According to r²SCAN, PbHg (P6<sub>3</sub>/mmc) has a formation energy of 0.04 eV per atom.

At the r²SCAN level, Co<sub>5</sub>TiHf<sub>4</sub>MgSb<sub>5</sub>Te (P3m1) shows a formation energy of -0.63 eV per atom.

At the HSE06 level, Sn<sub>4</sub>CdMgSr<sub>2</sub>O<sub>12</sub> (R3) shows a formation energy of -2.00 eV per atom.

At the r²SCAN level, Ru<sub>2</sub>TaGd (Fm-3m) shows a formation energy of -0.27 eV per atom.

According to r²SCAN, GaCo<sub>8</sub>Fe<sub>4</sub>Mn<sub>3</sub> (Pm-3m) has a formation energy of -0.22 eV per atom.

At the r2SCAN+U level, CoPbSiO<sub>4</sub> (P6<sub>3</sub>) shows a formation energy of -2.10 eV per atom.

At the GGA-PBEsol level, YLa<sub>2</sub> (Cmcm) shows a formation energy of -0.01 eV per atom.

At the r²SCAN level, PtNiMg<sub>4</sub> (I422) shows a formation energy of -0.44 eV per atom.

At the HSE06 level, ThBiNd<sub>2</sub>LaO<sub>4</sub>Te (P4mm) shows a formation energy of -2.95 eV per atom.

Experiment gives CuTe (Pmmn) a formation enthalpy of -23.5 kJ/mol (give or take 0.016, at 298 K, from the electromotive force of cells). According to optB86b-vdW, vulcanite CuTe (Pmmn) has a formation energy of -0.04 eV per atom.

According to r2SCAN+rVV10, SnGa<sub>2</sub>CdAs<sub>4</sub> (I-4) has a formation energy of -0.29 eV per atom.

According to r2SCAN+U, TiV2O7 (P-1) has a formation energy of -2.59 eV per atom.

According to r2SCAN0, Hf<sub>3</sub>ScCsO<sub>8</sub> (Cm) has a formation energy of -3.62 eV per atom.

At the r²SCAN level, Pb<sub>3</sub>In<sub>3</sub>Zn (P4/nmm) shows a formation energy of 0.02 eV per atom.

According to r²SCAN, Cu12MgAl3S16 (I-43m) has a formation energy of -0.61 eV per atom.

At the r²SCAN level, Hf2TiPt3Zn3 (P63/mmc) shows a formation energy of -0.80 eV per atom.

At the r²SCAN level, AlNb2O6 (P42/mnm) shows a formation energy of -2.96 eV per atom.

At the r²SCAN level, AlS (C2/m) shows a formation energy of -0.98 eV per atom.

According to r2SCAN+U, TiVO3 (R32) has a formation energy of -2.88 eV per atom.

At the r²SCAN level, Nb<sub>3</sub>C<sub>2</sub>N (P-3m1) shows a formation energy of -0.80 eV per atom.

At the r2SCAN+rVV10 level, PtIrHfScSb<sub>2</sub> (R3m) shows a formation energy of -1.15 eV per atom.

According to r²SCAN, Co<sub>4</sub>LaNaP<sub>4</sub> (P4/mmm) has a formation energy of -0.76 eV per atom.

According to PBE0, RbSc2TaO6 (R-3) has a formation energy of -3.18 eV per atom.

According to r2SCAN+rVV10, Au<sub>4</sub>Rb<sub>3</sub> (Cmcm) has a formation energy of -0.27 eV per atom.

In experiments on Cu2Te (phase not stated), the formation enthalpy is -10 kcal/mol (298 K). At the r²SCAN level, Cu<sub>2</sub>Te (Pmmn) shows a formation energy of 0.01 eV per atom.

At the vdW-DF3-opt2 level, Ga<sub>4</sub>Si<sub>2</sub>As<sub>2</sub>TeSe<sub>3</sub> (P3m1) shows a formation energy of -0.32 eV per atom.

At the r2SCAN+rVV10 level, HfSn2S4 (Pnma) shows a formation energy of -1.02 eV per atom.

At the r2SCAN+rVV10 level, Zn<sub>2</sub>CuLuTe<sub>3</sub>Se (R3m) shows a formation energy of -0.84 eV per atom.

According to r²SCAN, Zr3SnO (Cmcm) has a formation energy of -1.41 eV per atom.

According to r2SCAN+rVV10, AuSbTe (P2<sub>1</sub>2<sub>1</sub>2<sub>1</sub>) has a formation energy of -0.08 eV per atom.

According to rev-vdW-DF2, B25C6N25 (Pm) has a formation energy of -1.14 eV per atom.

At the r²SCAN level, Ti<sub>5</sub>ZrN<sub>6</sub> (C2/m) shows a formation energy of -1.91 eV per atom.